We ran r²SCAN+SOC on Mo5 Ta1 (Cmmm) (-1% (001) biaxial strain) and found that its atomic volume is 16 Å^3/atom.
We ran r2SCAN on Ca6InGaO2 (Fm-3m) (remark: without LO-TO splitting) and found that its highest-frequency Γ mode without LO–TO splitting is 336 cm-1.
We ran r2SCAN on Hf2 Ir1 O8 V1 (Cmm2) and found that its density is 8.886 g/cm3, its mean nearest-neighbour (NN) spacing is 1.943 angstrom, its lattice parameter along the a axis is 6.639 angstrom, its unit-cell parameter b is 6.687 angstrom, its unit-cell edge length c is 6.131 angstrom and its average distance from the V site to its 6 nearest neighbors is 1.905 angstrom.
When Al1 Ga3 P4 (P3m1) ([0001]–[1-100] shear strain: +5.4%) is calculated with HSE06, the softest optical mode frequency at q = 0 (negative if unstable) is 65.84 cm-1.
We ran r²SCAN+D3(BJ)-ATM on Ge1 O8 Sn3 (P-4m2) and found that its softest optical mode frequency at q = 0 (negative if unstable) is 53.64 cm-1, its ⟨ε∞⟩ is 3.784, its n_avg (long-wavelength limit, mean over directions) is 1.945 and its birefringence (ne − no) is 0.021.
We ran MACE-MPA-0 (machine-learned potential) on Nb6 Ta1 Zn1 (Pm-3) and found that its softest optical mode frequency at q = 0 (negative if unstable) is 84.69 cm-1.
We ran LDA on Ag1 Al1 Se1 Te1 (I212121) and found that its harmonic mean of the directional hole effective masses is 0.292 m₀.
As measured, Mo1 Ni3 (Pmmn) has a volume of 11.90 Å³/atom (diffraction). We ran r2SCAN on Mo1 Ni3 (Pm-3n) and found that its atomic volume is 12 Å^3/atom.
When C1 Si5 (P3m1) is calculated with LDA, the enthalpy of formation is 0.3 eV per atom.
When Al3 B1 P2 Sb2 (Cm) is calculated with PET-OMat-S (machine-learned potential), the enthalpy of formation is -0.1 eV per atom.
When Al2 As2 Ga1 P1 (Immm) is calculated with GFN1-xTB (tight binding) (remark: without LO-TO splitting), the highest-frequency Γ mode without LO–TO splitting is 266 cm-1.
When Cd4 Se1 Te3 (Pm) is calculated with HSE06, the softest optical mode frequency at q = 0 (negative if unstable) is 30.81 cm-1.
When Na2Ga2OSe3 (C2) (+0.5% uniaxial strain along [010]) is calculated with PBEsol, the atomic volume is 22 Å^3/atom.
When LaPtSn3 (I4mm) is calculated with r²SCAN+SOC, the atomic volume is 26 Å^3/atom.
When Ge2 V1 W3 (P4/mmm) is calculated with HSE06, the bulk modulus B0 is 240 GPa.
We ran DD-r²SCANH on Y2ScAu3O6 (C2/m) and found that its computed minimum direct band gap is 3.965 eV.